{"compound": "SrZn(SO3)2", "space_group": "P21/c", "method": "r2SCAN", "V/N [Å^3/atom]": 15.6}
{"compound": "Ge3Te4", "space_group": "R-3m", "method": "r2SCAN+rVV10", "V/N [Å^3/atom]": 27.3}
{"compound": "SrHg2O2Cl2", "space_group": "P21/c", "method": "r2SCAN", "V/N [Å^3/atom]": 20.6}
{"compound": "LaGaBiSb", "space_group": "C2221", "method": "r2SCAN+rVV10", "V/N [Å^3/atom]": 28.6}
{"compound": "KNa2Bi", "space_group": "Fm-3m", "method": "r2SCAN", "V/N [Å^3/atom]": 30.4}
{"compound": "La5InSe4", "space_group": "I4/m", "method": "r2SCAN+rVV10", "V/N [Å^3/atom]": 29.6}
{"compound": "rhombohedral tin(II) telluride", "method": "r2SCAN+rVV10", "V/N [Å^3/atom]": 31.9, "experiment": "SnTe (Fm-3m): volume = 31.55 Å³/atom (diffraction)"}
{"compound": "Y6MoO12", "space_group": "R-3", "method": "HSE06", "V/N [Å^3/atom]": 13.4}